DFT results

PET-OMAD-S (machine-learned potential) predicts that LaTe2 [No. 12] has a V/N of 36 Å³ per atom. Measurements on LaTe2 (P4/nmm) find a volume of 31.74 Å³/atom (diffraction).
PET-MAD-S 1.6 (machine-learned potential) predicts that HfZrZnIn [No. 139] (under 5 GPa) (remark: without LO-TO splitting) has a top zone-centre optical mode of 221 1/cm.
DFT-HSE06 predicts that CoAuCu [No. 156] (biaxially strained by +3% in the (11-20) plane) has a N(E) within ~0.2 eV of EF of 0.308 states/eV per atom, a near-EF spin polarization of -26.35 %, a maximum spin magnetic moment on a single atom of 2.354 μ_B, a total energy per atom referenced to zero strain of 29.22 meV/atom and an average of the two in-plane principal stresses (tension taken as positive) of 4.109 GPa.
LAK predicts that YPd2Sn [No. 225] has a V/N of 20 Å³ per atom. In experiments on it, the volume is 18.81 Å³/atom (diffraction).
DFT-PBEsol gives Ba2Sb [No. 139] a V/N of 41 Å³ per atom.
DFT-HSE06 predicts that BiCuOS [P4/nmm] has a theoretical VBM–CBM gap of 1.4 eV. Experiment gives BiCuOS (P4/nmm) a band gap of 1.07 eV (approximate).
DFT (LDA) predicts that ZnY2O4 [Fd-3m] has a theoretical VBM–CBM gap of 2.4 eV.
DFT-HSE06 predicts that ZnSnO3 [No. 38] (keeping the ZnGeO3 lattice) has a theoretical direct band gap of 2.230 eV. Experiment gives unstrained ZnSnO3 (R-3) a band gap of 3.7 eV (powder, optical absorption).
DFT-r2SCAN gives Ti4InSiN2 [No. 187] a ΔEf of -1.3 eV/atom.
rVV10 predicts that SnSe2 [No. 139] (remark: doubtful) has a N(E) within ~0.2 eV of EF of 0.668 states/eV per atom.
DFT-r2SCAN predicts that ScInAl2N4 [P-4m2] (+2.4% biaxial strain in the (100) plane) has a theoretical VBM–CBM gap of 2.0 eV.
PET-MAD-S 1.6+D3(BJ) (machine-learned potential) predicts that Cd4Mg3Se2Te5 [No. 160] has a Hill shear modulus of 13.82 GPa, a Hill Young's modulus EH of 37.31 GPa, a C11 of 63.25 GPa, a C12 of 31.54 GPa, a C13 of 28.29 GPa and a C33 of 69.42 GPa.
DFT-r2SCAN gives LuSc3Ti2Co6 [No. 8] (remark: doubtful) a N(E) within ~0.4 eV of EF of 0.400 states/eV per atom, a near-EF spin polarization of 38.95 %, a maximum spin magnetic moment on a single atom of 1.241 μ_B and a formation energy referenced to the Cmmm phases of Sc2TiCo3 and Lu2TiCo3 of 5.590 meV/atom.
DFT-PBEsol gives Zr2Mo2C3 [R-3m] a C33 of 423.8 GPa, a C44 of 110.5 GPa, a VRH Poisson's ratio of 0.286, a vL (polycrystal) of 7.409 km s⁻¹, a polycrystalline transverse sound velocity of 4.058 km s⁻¹ and a Debye temperature derived from elastic moduli of 581.6 K.
DFT-PBEsol predicts that ordered LuW0.5Mo0.5 [No. 99] (keeping the Sc2WMo lattice) has an ab-plane electron-phonon resistivity at room temperature of 18.68 micro-ohm cm, a phonon resistivity ρph parallel to c at room temperature of 28.28 micro-ohm cm, an electron-phonon coupling strength λ of 0.380 and an electronic mean free path ℓ at room temperature of 6.239 nm.
r2SCAN+D3(BJ)-ATM gives SrLaAg2Ga2 [No. 164] (+1.2% uniaxial strain parallel to [11-20]) a V/N of 25 Å³ per atom.
WC predicts that ScPdGa5 [No. 123] has a ΔEf of -0.5 eV/atom.
PET-OMat-S (machine-learned potential) gives AgSn5 [No. 65] (remark: without LO-TO splitting) a top zone-centre optical mode of 104 1/cm.
DFT-HSE06 gives ZnGaAlS2O2 [No. 5] a theoretical direct band gap of 2.801 eV.
DFT-PBEsol gives Ba3La [No. 221] a V/N of 48 Å³ per atom.
SevenNet-0+D3(BJ) (machine-learned potential) predicts that Bi2OTe2 [No. 12] has a V/N of 27 Å³ per atom.
r2SCAN+D3(BJ) predicts that AgAuSrSnCl6 [R3] has a V/N of 28 Å³ per atom.
DFT-PBEsol gives ordered NaMgP0.5Sb0.5 [No. 99] an electron effective mass of 0.21 m_0.
PET-OMat-S (machine-learned potential) predicts that TlMgBiBr6 [No. 149] has a C44 of 5.22 GPa, a VRH Poisson's ratio of 0.327, a vL (polycrystal) of 2.150 km s⁻¹, a polycrystalline transverse sound velocity of 1.091 km s⁻¹ and a Debye temperature derived from elastic moduli of 108.8 K.
DFT-r2SCAN gives NaLiZnSnSe4 [No. 7] (keeping the NaLiZnGeSe4 lattice) a theoretical VBM–CBM gap of 2.0 eV.
HSE06+D3 gives solid hydrogen peroxide (HO) a V/N of 8 Å³ per atom. Experimentally, HO (P41212) has a volume of 8.24 Å³/atom (diffraction).
DFT-r2SCAN gives LiNi2IO6 [No. 146] a ΔEf of -1.0 eV/atom.
DFT-PBEsol gives MgS2 [No. 58] (keeping the MgSe2 lattice) a theoretical direct band gap of 1.739 eV.
r2SCAN+D3(BJ)-ATM gives AlB2N2P [No. 156] a V/N of 10 Å³ per atom.
SevenNet-0 (machine-learned potential) predicts that ZrNbAlC [No. 164] has a lowest zone-center optical phonon frequency (negative if imaginary) of 51.76 1/cm.
DFT-HSE06 predicts that BaFe2C2 [No. 139] (remark: without LO-TO splitting) has a top zone-centre optical mode of 608 1/cm.
DFT-PBEsol gives KCd2InTe3Se [Cm] a V/N of 34 Å³ per atom.